Simulation summary

According to r2SCAN, PdNa2H4 (I4/mmm) has a volume of 12.9 Å³/atom. At the PET-OMAD-S (machine-learned potential) level, LuWO4 (C2/c) shows a volume of 11.9 Å³/atom. At the r2SCAN level, Ni2Si (Fm-3m) shows a volume of 12.2 Å³/atom. Measurements on Ni2Si (P63/mmc) find a volume of 10.51 Å³/atom (diffraction). According to LDA, MgCs2Br4 (I4/mmm) has a volume of 33.5 Å³/atom.